Computed values

At the DFT (r2SCAN) level, MgCrF6 (11-20) in P312 (9.6-Å-thick slab) shows a largest local spin magnetic moment μ_spin of 1.875 μ_B.

According to DFT (r2SCAN), bromine incorporated on the selenium sublattice (Br_Se) in RbNa2TaSe4 in I-42m (1 out of 16) has a largest local spin magnetic moment μ_spin of 0.601 μ_B.

According to hybrid DFT (HSE06), double perovskite Y2CoMnO6 has a largest local spin magnetic moment μ_spin of 2.868 μ_B.

At the hybrid DFT (HSE06) level, BaCa3Sr2Fe2O12 in P-4 shows a largest local spin magnetic moment μ_spin of 2.710 μ_B.

According to r2SCAN+D3(BJ)-ATM, Ca4IrO6 in R-3c has a largest local spin magnetic moment μ_spin of 0.508 μ_B. In experiments on it, the ordered moment is 0.42 μB (for Ir, taking the moments' arrangement from a calculation, at 4 K, by neutron diffraction, on a powder).

At the DFT (r2SCAN) level, Mo2CoRh5 in Amm2 (remark: doubtful) shows a largest local spin magnetic moment μ_spin of 1.636 μ_B.

According to DFT (PBEsol), a (001) surface slab of NdTeCl (around 8 angstroms thick, outermost tellurium swapped out for sulfur) has a largest local spin magnetic moment μ_spin of 3.041 μ_B.

At the r2SCAN+rVV10 level, H4FeO2Br2 in C2/m shows a largest local spin magnetic moment μ_spin of 3.493 μ_B.

At the DFT (PBEsol) level, Mg3Ni5O8 in R-3m (remark: not the ground state; doubtful) shows a largest local spin magnetic moment μ_spin of 1.559 μ_B.

According to hybrid DFT (HSE06), NaMgCuF6 (11-20) in P312 (10.3-Å-thick slab) (remark: doubtful: the run may have ended in a false, metastable or unconverged electronic or spin state) has a largest local spin magnetic moment μ_spin of 1.302 μ_B.

At the DFT (r2SCAN) level, CuSO4 (101) in P-42c (3.9-Å-thick slab) shows a largest local spin magnetic moment μ_spin of 0.636 μ_B.

At the DFT (LDA) level, MnFe2Al in I4/mmm shows a largest local spin magnetic moment μ_spin of 2.027 μ_B.